RPBE gives ordered InAl0.5Ga0.5O3 in #146 a computed energy band gap of 2.3 eV.
PBE predicts that NiZnInSb(11-20) in #156 (slab thickness = 4.2 Å) has a computed energy band gap of 0.0 eV.
PBEsol predicts that TiPtSi2(1 0 0) in #31 (slab thickness = 4.0 Å) has a computed energy band gap of 0.0 eV.
PBE0@PBE gives a freestanding sheet of tetragonal barium tetrafluorostannate (number of layers: 1) a computed energy band gap of 5.9 eV.
PBE0@PBE gives a film with its surfaces parallel to the (110) planes of indium(III) nitride (thickness of about 11 Å, with substitution of the outermost In by Ga) a computed energy band gap of 1.5 eV.
LDA gives a (1 1 0)-oriented surface of orthorhombic tridymite (silicon dioxide) in #20 (slab thickness = 13.1 Å) a computed energy band gap of 2.0 eV. In the lab, bulk SiO2 (quartz, P3121) shows a band gap of 9.0 eV (approximate).
PBE predicts that L12 Pd3Au in #221 has a computed energy band gap of 0.0 eV.
revPBE gives the (010) surface of InGa2P3 in Imm2 (5.9 Å film) a computed energy band gap of 0.3 eV.
PBEsol predicts that chalcopyrite silver indium telluride(1 1 0) (slab thickness = 7.0 Å) has a computed energy band gap of 1.1 eV. When bulk AgInTe2 (chalcopyrite, I-42d) is measured, the band gap is 0.95 eV.
rVV10 gives ordered Ta0.5Nb0.5Ru(1 1 0) in #123 (slab thickness = 10.7 Å) a computed energy band gap of 0.0 eV.
r2SCAN gives cubic cesium lead tribromide in #221 a computed energy band gap of 2.0 eV.
HSEsol predicts that TiWO5(1 0 0) in #31 (slab thickness = 3.8 Å) has a computed energy band gap of 4.2 eV.
PBE gives the (11-20) surface of ZnSnAs2 in P3m1 (6.3 Å film) (remark: doubtful: the gap is so narrow that the bands may be crossed or inverted) a computed energy band gap of 0.1 eV. Measurements on bulk ZnSnAs2 (I-42d) find a band gap of 0.75 eV.
LDA gives orthorhombic GeS in Pnma a computed energy band gap of 0.8 eV. Measurements on it find a band gap of 1.6 eV.
HSEsol gives ordered Zr0.5Ti0.5O2 in #119 a computed energy band gap of 3.6 eV. When Zr0.5Ti0.5O2 (alloy, Pbcn) is measured, the band gap is 3.65 eV (diffuse reflectance at room temperature).
HSE06@PBE predicts that ferroelectric LN(11-20) in #161 (slab thickness = 7.8 Å) has a computed energy band gap of 4.9 eV. As measured, LiNbO3 (R3c) has an optical gap of 3.72 eV (single crystal, undoped).